DFT results

Compound, Space group, Case, Functional, Remark, Result, measured
spinel trizirconium tetranitride, -, using the Sn3N4 cell parameters, DFT (LDA), -, average distance from each atom to its closest neighbor 2.090 Å; average distance from the Zr site to its first coordination shell 2.140 Å, -
ordered SnTe0.5S0.5Se, -, "two-dimensional structure, strained +0.75% along both in-plane axes", HSEsol, doubtful, vacuum work function 5.56 eV, -
CuPt-ordered Ga2AsSb, R3m, -, PBE+D3, without LO-TO splitting, ω_max(Γ) 248 cm-1, -
monoclinic tungsten titanium vanadium oxide (WTiV2O8), P2/m, under uniaxial strain of +1.5% in the [001] direction, MACE-MPA-0 (machine-learned potential), -, V/N 11.2 A^3/atom, -
monoclinic ordered Hf0.75Zr0.25Se2, C2/m, "(100) biaxial strain, ε = +1%", DFT-HSE06, -, calculated minimum direct band gap 1.306 eV, -
trigonal lithium aluminum disulfide, P3m1, "(0001) biaxial strain, ε = +1.5%", WC, -, V/N 20.0 A^3/atom, -
AlSb, F-43m, -, PBE+D3(BJ), -, bulk modulus K 55 GPa, bulk modulus = 59.2 GPa
cubic BaTiO3, Pm-3m, -, PBE+U, -, V/N 13.1 A^3/atom, volume = 12.89 Å³/atom (diffraction)
hexagonal quicksilver, P6/mmm, under uniaxial strain of +1.6% in the [0001] direction, DFT (LDA), doubtful, D(E) averaged from about 0.2 eV below to about 0.2 eV above EF 0.171 states/eV per atom, -
tetragonal hafnium zirconium vanadium oxide (HfZr2VO8), P-4m2, -, optB88-vdW, -, calculated VBM–CBM gap 0.00 eV, -
rhombohedral ordered ZnSn0.5Ge0.5O3, R3, under uniaxial strain of +1% in the [0001] direction, DFT (LDA), -, electron band mass 0.22 mₑ, -
YScN2, C2/m, +0.8% uniaxial strain along [100], PW91, doubtful: the gap is so narrow that the bands may be crossed or inverted, calculated minimum direct band gap 0.677 eV, -
chalcopyrite BeGeP2, -, under uniaxial strain of +3% in the [001] direction, RPBE, -, strain energy 6.206 meV per atom; uniaxial stress (tension positive) 3.770 GPa, -
cubic F2MgN2Sc2, F-43m, -, SevenNet-0 (machine-learned potential), -, formation enthalpy -2.26 eV per atom, -
CsCl-type caesium auride, Pm-3m, "uniaxially strained by +2.4% along [001], zero transverse strain", r2SCAN+D3(BJ), doubtful, electron band mass 0.26 mₑ, -
cubic Ge3O8Ti, P-43m, -, DFT-PBEsol, -, electron band mass 0.44 mₑ, -